With MACE-MPA-0+D3(BJ) (machine-learned potential), we obtain for neutral antisite As on the Sb sublattice (site 1 of 2) in Ga5PAs2Sb2 (space group Cm, #8) (pure-element reservoirs, 30-atom supercell) a ΔE_f of -0.58 eV.

Calculations on ZrPtSi2 (space group Pmn21, #31) with PET-MAD-S 1.6 (machine-learned potential) yield a volume per atom of 15.7 A^3/atom.

Calculations on Cs3TeF (space group Pm-3m, #221) with GGA-PBE yield a volume per atom of 41.4 A^3/atom.

Calculations on Y2PtZn (space group P4/mmm, #123) with PET-OMat-S (machine-learned potential) yield a volume per atom of 22.1 A^3/atom.

With GGA-PBEsol, we obtain for a neutral H interstitial in gamma-zirconium monohydride (32-site supercell, μ_Zr at the Zr-rich limit) a ΔE_f of 0.11 eV.

Calculations on an Ag substitutional on Ni (site 2 of 2) in IrPtNi2Si4 (space group Pm, #6) (substituted fraction x = 1/8) with r²SCAN yield a DOS within ~0.4 eV of E_F of 0.265 states/eV per atom.

Calculations on the (110) surface of CrAu4 (space group I4/m, #87) (9.3 Å thick) with GGA-PBE yield a workfunction of 5.01 eV.

With PET-OMat-S (machine-learned potential), we obtain for a neutral vacant N site (next to 1 Al and 3 Ga) in ordered Ga0.5Al0.5N (space group P3m1, #156) (pure-element reservoirs, 36-atom supercell) a ΔE_f of 3.12 eV.

Calculations on the (100) surface of ordered W0.5Mo0.5Si2 (space group C2/m, #12) (3.9 Å thick) with GGA-PBEsol yield a workfunction of 4.48 eV.

With GGA-PBE, we obtain for a Ga substitutional on Sn in B1 tin carbide (substituted fraction x = 1/16) a cell length a of 4.769 angstrom, an avg. dopant–NN distance (6 neighbors) of 2.368 angstrom and a volumetric strain based on volume per atom of -1.308 %.

With r²SCAN, we obtain for the (100) surface of In2Ga3As5 (space group I-4m2) (8.2 Å film) a conduction band minimum below the vacuum level of 3.92 eV.

Calculations on a Cd substitutional on Ga (site 1 of 4) in a sheet of In2Ga4SeS5 (substituted fraction x = 1/12) with GGA-PBE yield a cell length a of 3.788 angstrom, a lattice parameter b of 19.72 angstrom, a distance between the outermost atomic planes of 5.218 angstrom, an avg. dopant–NN distance (4 neighbors) of 2.635 angstrom and a change in the in-plane area per atom of 1.834 %.

Calculations on dicalcium nitride (Ca2N) (space group R-3m, #166) with DFT-LDA yield a DOS within ~0.4 eV of E_F of 0.314 states/eV per atom.

Experimentally, SnSe (Pnma) has a formation enthalpy of -0.47 eV/atom (298 K, thermochemical tables). Calculations on α-tin selenide with DFT-LDA (remark: doubtful: it includes the strain energy of another functional's geometry) yield a formation enthalpy of -0.38 eV/atom.

With GGA-PBEsol, we obtain for L11 CuNi a volume per atom of 10.8 A^3/atom.

Calculations on SnGeSb4Te8 (space group P2/m, #10) with rev-vdW-DF2 yield a volume per atom of 31.9 A^3/atom.

Calculations on the (100) surface of dimanganese antimonide (Mn2Sb) (space group P4/nmm, #129) (9.7 Å thick) with DFT-LDA (remark: not the ground state; doubtful: it includes the strain energy of another functional's geometry) yield a surface energy of 1.80 J/m2.

With PBEsol+D3(BJ), we obtain for the (11-20) surface of PbSiC2 (space group R3m, #160) (6.8 Å thick) a conduction band minimum below the vacuum level of 3.72 eV.

With optB88-vdW, we obtain for a neutral vacant Cd site (site 4 of 5) in Cd5S3SeTe (space group Cm, #8) (pure-element reservoirs, 30-atom supercell) (remark: doubtful: it includes the strain energy of another functional's geometry) a ΔE_f of 3.15 eV.

Measurements on ZrO2 (phase not stated) find an electron affinity of 2.4 eV. Calculations on the (100) surface of ZrO2 (space group P42/nmc) (5.4 Å film) with GGA-PBE yield a conduction band minimum below the vacuum level of 2.28 eV.

Calculations on the (110) surface of LiRh2As (space group Fm-3m) (6.2 Å film) with r²SCAN+rVV10 yield a DOS within ~0.2 eV of E_F of 0.415 states/eV per atom.

With r²SCAN+SOC, we obtain for a neutral vacant N site (site 3 of 5) in Ga4Al2N5P (space group P3m1, #156) (pure-element reservoirs, 36-atom supercell) (remark: doubtful: it includes the strain energy of another functional's geometry) a ΔE_f of 3.53 eV.

With GGA-PBE, we obtain for As substituting for Te (site 1 of 3) in W2SeTe3 (space group P3m1) (8.33% As) (remark: doubtful: the moment doesn't fit the electron count, so bands are partly filled on this k-mesh) a total magnetic moment per cell of 0.524 μB and a maximum atom-resolved spin moment of 0.072 μB.

With RPBE+D3, we obtain for LiAu3 (space group Pm-3m) an average Fermi velocity of 9.778 10⁵ m/s.

Calculations on a neutral Al vacancy in AgCuAl (space group P3m1) (27-atom cell, from the pure elements) with PBE+rVV10L (remark: doubtful: it includes the strain energy of another functional's geometry) yield a ΔE_f of 0.95 eV.

Calculations on the (11-20) surface of Mg2SSe (space group P3m1) (4.1 Å film) with GGA-PBE yield a conduction band minimum below the vacuum level of 3.18 eV.

Calculations on the (100) surface of BaFe2P2O8 (space group P-1, #2) (8.1 Å thick) with r²SCAN yield a magnetic moment per atom of 0.62 μB/atom.

With GGA-PBE, we obtain for the (100) surface of ordered NiGe0.5Si0.5 (space group Pmn21, #31) (10.2 Å thick) a mean distance to the closest neighbouring atom of 2.302 angstrom, a vertical distance between the film's topmost and bottommost nuclei of 8.667 angstrom and a shortest interatomic distance d_min of 2.242 angstrom.

Calculations on a neutral vacant As site in B1 yttrium arsenide (32-atom host supercell) with WC yield a DOS within ~0.4 eV of E_F of 0.232 states/eV per atom.

With GGA-PBEsol, we obtain for the (100) surface of NiSi (space group Pmmn) (10.4 Å film) a DOS within ~0.2 eV of E_F of 0.359 states/eV per atom.

With GGA-PBE, we obtain for a (010) film of CoFe (about 10 Å thick ({110} on the underlying cubic axes), with Ti for the outermost Fe) a workfunction of 4.28 eV.

Calculations on ordered Nb0.75Ta0.25Al2 (space group Cm, #8) with r²SCAN yield a DOS within ~0.4 eV of E_F of 0.392 states/eV per atom.